First-principles data

* LuCuP2 [P4/nmm]: HSE06 computed band gap 0.00 eV
* Cd3Hg3S2Se4 [P3m1, #156]: HSE06 computed band gap 0.63 eV
* ScYAl2N4 [Cmmm, #65], 6 GPa: HSE06 computed band gap 1.85 eV
* HoNi3B2 [P6/mmm]: HISS (remark: not the ground state) computed band gap 0.00 eV
* C18H4Cl4N4S4 [P-1], at 1 GPa: mBEEF computed band gap 1.40 eV
* WMoO6, 2D sheet, biaxial strain ε_∥ = +1.6%: GW (G0W0@PBE) computed band gap 3.88 eV
* hafnium tritelluride [Cmcm, #63]: N12 computed band gap 0.00 eV
* Cs2InCrCl6 [Fm-3m, #225], using the Cs2InCrBr6 cell parameters: LDA computed band gap 1.31 eV
* Al5SiS4 [I4/m, #87], 4 GPa: HSEsol computed band gap 0.00 eV
* LaCdPSe [R-3m, #166], using the LaCdPS cell parameters: r2SCANh computed band gap 1.06 eV
* Bi2Se2Te [R3m, #160], +1% equibiaxial strain in (0001): evGW0@r2SCAN computed band gap 0.70 eV; vs experimental value: unstrained Bi2Se2Te (alloy, R-3m): band gap 0.25 eV (ARPES at 10-80 K)
* Cl [Cmce], at 6 GPa: QSGW computed band gap 5.96 eV
* MgVF6 [Cm, #8]: HISS computed band gap 4.30 eV
* MgY2Se4 [Ama2, #40]: B3PW91 computed band gap 3.44 eV
* Cd4Te3S [Amm2, #38]: r2SCAN computed band gap 0.85 eV
* HfZr2Zn3 [I4/mmm, #139], I4/mmm-ordered, unlike-pair fraction 67%: LDA computed band gap 0.00 eV
* CuAu-ordered copper indium sulfide: r2SCAN0 computed band gap 2.12 eV; vs experimental value: CuInS2 (chalcopyrite): band gap 1.5 eV (direct, rounded value)
* Pd5CuSn4 [P4/mmm, #123]: SG4 computed band gap 0.00 eV
* cadmium telluride [P-3m1, #164]: TASK computed band gap 1.77 eV; vs experimental value: CdTe (F-43m): band gap 1.5 eV (single crystal, 300 K, photoacoustic absorption edge)
* Sr2CaGa2As4 [C2/m, #12]: HSE06 computed band gap 0.40 eV
* MnBBiO [Pmc21, #26]: HSE06 computed band gap 0.00 eV
* La4ZnAg2In [R-3m, #166]: optB88-vdW computed band gap 0.00 eV
* TlCoF3 [P4/mmm, #123]: LDA computed band gap 0.00 eV
* rhombohedral Al4C3 [R-3m], +3.38% shear strain between [0001] and [11-20]: DD-RSH-CAM computed band gap 2.23 eV; vs experimental value: unstrained Al4C3 (R-3m): band gap 2.3 eV (single crystal, optical absorption)
* Ca4BiTe2Br [Cmme, #67]: HSE06 computed band gap 1.03 eV
* CsPdC2N2Br [I4/mmm]: r2SCAN0 computed band gap 3.94 eV
* NaCl-type mercury selenide, starting from the I4/mmm structure: HSE12 computed band gap 0.00 eV; vs experimental value: HgSe (F-43m): band gap 0.0 eV (zero-gap material)
* BaSr3O8 [Fmmm], -3% uniaxial strain along [001], other dimensions held: HSE06 computed band gap 4.21 eV
* Li2Al2SeTe3 [C2, #5]: HSE06 computed band gap 3.17 eV
* Nb2RuCu3 [P63/mmc, #194], using the Nb2RuAl3 cell parameters: r2SCAN computed band gap 0.00 eV
* FeCo5Ga4 [P4/mmm, #123]: r2SCAN computed band gap 0.00 eV
* ZnSn2Se3 [I4/mmm, #139], using the CdSn2Se3 cell parameters: HSE06 computed band gap 0.00 eV